We ran r2SCAN+rVV10 on Ti6PdZn (space group Pmna) and found that its ρ is 6.00 g/cm3, its energy relative to competing phases is 3 meV per atom, its cohesive energy is 4.69 eV/atom and its Fermi-level density of states is 1.00 per eV per atom. We ran r2SCANh on a neutral Ir vacancy in IrSiS (space group P21/c) and found that its change in net magnetic moment per vacancy is 1 Bohr magnetons. We ran r²SCAN on Gd2O3 (space group R-3m, rhombohedral) and found that its E(lowest non-FM order) − E(FM) is -5 meV per magnetic atom. We ran an estimate of Ce³⁺'s light (PBEsol ΔSCF and a learned potential's force constants) on SrCaSiO4 (space group Pnma) and found that its Ce(III) luminescence Stokes shift (est.) is 0.38 eV and its estimated bandwidth of each component of the Ce³⁺ emission doublet at 300 K is 257 meV. When TlDy4In3Se8 (space group P-6m2, hexagonal) is calculated with r2SCAN+rVV10 (remark: 4f moments left out), the total magnetic moment per atom is 0.00 μB per atom. We ran r²SCAN on the (311) surface of Ta2Ni21B6 (space group Fm-3m) (no spin) and found that its WF is 4.91 eV. We ran r²SCAN on AuI (space group P3221) and found that its total magnetic moment per atom is 0.00 μB per atom. When Co2RuAl3 (space group P-3m1, trigonal) is calculated with r²SCAN, the ρ is 6.93 g/cm3, the energy relative to competing phases is -2 meV per atom, the cohesive energy is 5.03 eV/atom and the Fermi-level density of states is 0.25 per eV per atom. We ran HSE on La2LuGa4AlO12 (space group Ibca, orthorhombic) and found that its calculated band-gap energy is 5.13 eV. We ran r²SCAN on Ac4Be3O9 (space group Amm2) and found that its average volume per atom is 15.8 A^3/atom. We ran r2SCAN+rVV10 on KZr6Te2 (space group I4/mmm) and found that its weighted surface energy of the Wulff shape is 0.79 J/m^2, its largest {hkl} Wulff area fraction is 56 %, its flatness of the equilibrium crystal habit is 2.75, its elongation of the Wulff shape is 1, its particle sphericity from the Wulff construction is 0.78 and its nanoparticle formation energy (size 5 nm) is -0.334 eV/atom. We ran r2SCAN+rVV10 on ScAl3Te6(3-1-21) surface (space group P-31c, trigonal) and found that its valence band maximum below the vacuum level is 5.74 eV. We ran GGA-PBEsol on Sc3Ti3N5(101) surface (space group C2/m, monoclinic) and found that its WF is 3.03 eV. When KLaMgTeO6 (space group Pc, monoclinic) is calculated with r²SCAN, the ρ is 5.67 g/cm3, the energy relative to competing phases is -6 meV per atom and the cohesive energy is 4.98 eV/atom. When Ag16Mg7SnGe8Se32 (space group P-4) is calculated with HSEsol, the total magnetic moment per atom is 0.00 μB per atom. When AgInS2(120) surface (space group Pna21, orthorhombic) is calculated with r2SCAN+rVV10, the surface energy σ is 0.56 J/m^2. We ran r2SCAN+U on Ni4O2(OH)3F (space group P2/m, monoclinic) and found that its elastic shear modulus is 52 GPa and its Young's modulus E is 132 GPa. When NbW3C4 (space group P63/mmc) is calculated with r²SCAN, the ρ is 13.59 g/cm3, the cohesive energy is 7.80 eV/atom and the Fermi-level density of states is 0.385 per eV per atom. In the lab, Zn2SbN3 (alloy, P63mc) shows a band gap of 1.55 eV (film, 4.25 K, near-band-edge photoluminescence). We ran DD-r2SCANH with spin-orbit coupling on wurtzite-derived Zn2SbN3 and found that its calculated band-gap energy is 1.59 eV. We ran r²SCAN on ordered Mg0.9375Zn0.0625S (space group Im-3m, cubic) (remark: no self-trapped carrier was found) and found that its energy gain upon hole self-trapping is 0.00 eV. We ran r²SCAN on Ti4Ta2C5 (space group C2/m, monoclinic) and found that its total magnetic moment per atom is 0.00 μB per atom. When Li2O (Fm-3m) is measured, the density is 2013 kg/m³ (298 K) and the cohesive energy is 4.01 eV per atom (heats of formation). When alpha-Li2O is calculated with r2SCAN+rVV10, the ρ is 2.08 g/cm3, the energy relative to competing phases is -737 meV per atom and the cohesive energy is 4.03 eV/atom. We ran r²SCAN on K2PdSi5S12 (space group I4/mcm, tetragonal) and found that its total magnetic moment per atom is 0.00 μB per atom. When Y3Ni13Ru2(110) surface (space group Cmmm, orthorhombic) is calculated with r²SCAN, the WF is 4.01 eV.